tetragonal Al3Co4Ti (space group I4/mmm, #139); SOGGA; average volume per atom: 11.5 Å³ per atom
tetragonal ordered CdSe0.5Te0.5 (space group I-42d, #122); LDA; average volume per atom: 30.5 Å³ per atom
monoclinic O3PbZr (space group P2_1/m, #11), at 16 GPa; PET-OMat-S (machine-learned potential); average volume per atom: 12.7 Å³ per atom [lab value: O3PbZr (Pbam) at ambient pressure: volume 14.25 Å³/atom (300 K, diffraction)]
orthorhombic ordered Mg0.2Cd0.8S0.4Se0.6 (space group Imm2, #44), -3% biaxial strain in the (001) plane; PBEsol; average volume per atom: 25.8 Å³ per atom
monoclinic B6Ni5Pd (space group Cm, #8); PET-OMat-S (machine-learned potential); average volume per atom: 9.3 Å³ per atom
Ga7P4As2Sb (space group R3m); PET-OMat-S (machine-learned potential); average volume per atom: 22.9 Å³ per atom
orthorhombic F3Li2Rb (space group Immm, #71); mBEEF; average volume per atom: 12.3 Å³ per atom
rhombohedral Au3In4 (space group R-3m, #166); MACE-MPA-0 (machine-learned potential); average volume per atom: 23.7 Å³ per atom
tetragonal PtRuW (space group P4/nmm, #129); HSE06; average volume per atom: 14.7 Å³ per atom
orthorhombic tridymite (O2Si) (space group C222_1, #20); MACE-MPA-0 (machine-learned potential); average volume per atom: 15.8 Å³ per atom [lab value: volume 15.08 Å³/atom (diffraction)]
tetragonal F4KSc (space group P4/mmm, #123); MS-PBEl; average volume per atom: 14.2 Å³ per atom [lab value: F4KSc (C2/m): volume 16.71 Å³/atom (293 K, diffraction)]
rhombohedral ordered Ga0.75Al0.25P0.25As0.75 (space group R3m, #160); r2SCAN0; average volume per atom: 21.9 Å³ per atom
monoclinic Al3MgSr2 (space group Cm, #8); r2SCAN; average volume per atom: 26.9 Å³ per atom [lab value: Al3MgSr2 (P63/mmc): volume 29.69 Å³/atom (293 K, diffraction)]
trigonal BiCl6MgTl (space group P312, #149), -2.4% biaxial strain in the (11-20) plane; PBEsol; average volume per atom: 29.6 Å³ per atom
monoclinic Li2MgSe3SnTe (space group Cm, #8); PBEsol; average volume per atom: 26.6 Å³ per atom
hexagonal BiFTe (space group P6_3mc, #186), -2% biaxial strain in the (0001) plane; PBEsol; average volume per atom: 26.4 Å³ per atom
trigonal F6InNaSr (space group P312, #149); PBEsol; average volume per atom: 15.9 Å³ per atom
tetragonal AgAl7La2 (space group P-4m2, #115); PET-MAD-S 1.6 (machine-learned potential); average volume per atom: 21.0 Å³ per atom
HfTiSi (space group Fmmm); r2SCAN; average volume per atom: 17.0 Å³ per atom
RbCdIrH6 (space group F-43m); PBEsol; average volume per atom: 11.4 Å³ per atom
hexagonal Al3Hf2Ti2 (space group P6/mmm, #191); HSE06; average volume per atom: 17.9 Å³ per atom
hexagonal MoN (space group P6_3/mmc, #194); AM05; average volume per atom: 9.8 Å³ per atom [lab value: MoN (P63mc): volume 10.01 Å³/atom (diffraction)]
beta-O3Te, at 4 GPa; PBEsol; average volume per atom: 11.2 Å³ per atom [lab value: O3Te (R-3c) at ambient pressure: volume 11.35 Å³/atom (diffraction)]
Cs2RbI3 (space group P-3m1); r2SCAN; average volume per atom: 56.2 Å³ per atom
orthorhombic Al4As4BSb (space group Imm2, #44); r2SCAN; average volume per atom: 22.2 Å³ per atom
monoclinic Ca4LaSe6Y (space group C2/m, #12); PBEsol; average volume per atom: 25.1 Å³ per atom
ScFeGa5 (space group P4/mmm); HSE06; average volume per atom: 15.9 Å³ per atom
monoclinic Cl4F2Na2Sn (space group C2/m, #12); HSE06; average volume per atom: 22.1 Å³ per atom
tetragonal ordered AgI0.5Cl0.5 (space group P4/mmm, #123); PBEsol; average volume per atom: 23.8 Å³ per atom
cubic FeGe (space group Pm-3m, #221); TPSS; average volume per atom: 11.8 Å³ per atom [lab value: FeGe (P213): volume 12.89 Å³/atom (diffraction)]
trigonal CN4Ta3Zr2 (space group P3m1, #156); r2SCAN; average volume per atom: 11.5 Å³ per atom
rhombohedral Al2C2Nb (space group R-3m, #166); PET-OMAD-S (machine-learned potential); average volume per atom: 11.8 Å³ per atom